With DFT-PBEsol, we obtain for Ca2FeCo3Si2P2 in C2 (-1.2% biaxial strain in the (001) plane) (remark: without LO-TO splitting) a highest zone-center phonon frequency of 422 cm⁻¹.

Calculations on NbSiSb in P4/nmm with PET-MAD-S 1.6 (machine-learned potential) (remark: without LO-TO splitting) yield a highest zone-center phonon frequency of 341 cm⁻¹.

Calculations on Tl2H2I3Br in Fmm2 (+1% biaxial strain in the (001) plane) with PET-MAD-S 1.6 (machine-learned potential) (remark: without LO-TO splitting) yield a highest zone-center phonon frequency of 1307 cm⁻¹.

Calculations on CsRb₂KH₄ in No. 123 with PET-OMat-S (machine-learned potential) (remark: without LO-TO splitting) yield a highest zone-center phonon frequency of 606 cm⁻¹.

With DFT-HSE06, we obtain for CuGa3P2Te2 in P-4m2 (on the lattice of CuGa3P2Se2) (remark: without LO-TO splitting) a highest zone-center phonon frequency of 397 cm⁻¹.

Calculations on NbNi₂Al in No. 123 with SevenNet-0 (machine-learned potential) (remark: without LO-TO splitting) yield a highest zone-center phonon frequency of 267 cm⁻¹.

With PET-OMAD-S (machine-learned potential), we obtain for rocksaline MgMoN₂ (at p = 6 GPa) (remark: without LO-TO splitting) a highest zone-center phonon frequency of 814 cm⁻¹.

Calculations on zinc-blende ZnSe in F-43m with DFT-PBEsol (remark: without LO-TO splitting) yield a highest zone-center phonon frequency of 210 cm⁻¹. In experiments on it, the highest zone-centre phonon is 207 cm⁻¹ (zincblende, Raman scattering).

Calculations on SrCrF₆ in No. 149 (with the lattice vectors of SrMoF₆) with DFT-r2SCAN (remark: without LO-TO splitting) yield a highest zone-center phonon frequency of 596 cm⁻¹.

With PET-OMat-S (machine-learned potential), we obtain for Zn₅SSe₃Te in No. 44 (remark: without LO-TO splitting) a highest zone-center phonon frequency of 278 cm⁻¹.

With DFT-PBEsol, we obtain for SrAuAl3 in I4mm (remark: without LO-TO splitting) a highest zone-center phonon frequency of 318 cm⁻¹.

With DFT-PBEsol, we obtain for PbSc2RuO6 in R3 (+2% biaxial strain in the (0001) plane, other dimensions held) (remark: without LO-TO splitting) a highest zone-center phonon frequency of 588 cm⁻¹.